DFT results

| crystal | space group | method | cell volume per atom [Å3/atom] | expt. |
|---|---|---|---|---|
| RbTiIBr₄ | #12 | r2SCAN+rVV10 | 38.8 | - |
| HfPd₆Au | #123 | DFT (r2SCAN) | 15.7 | - |
| CsCeF₅ | #71 | DFT (r2SCAN) | 27.3 | CsCeF5 (P21/c): volume 17.29 Å³/atom (295 K, diffraction) |
| Mg5Rh4Zn | P4/mmm | DFT (r2SCAN) | 15.2 | - |
| yttrium monotelluride (YTe) | #129 | r2SCAN+rVV10 | 28.8 | YTe (Fm-3m): volume 28.57 Å³/atom (diffraction) |
| Sr2Pb2ErCu3O8 | P4/mmm | DFT (r2SCAN) | 14.2 | - |
| C₁₈H₁₃BrO₂S | #4 | r2SCAN+rVV10 | 10.2 | - |
| Sn₄GeTe₅ | #166 | r2SCAN+rVV10 | 30.6 | - |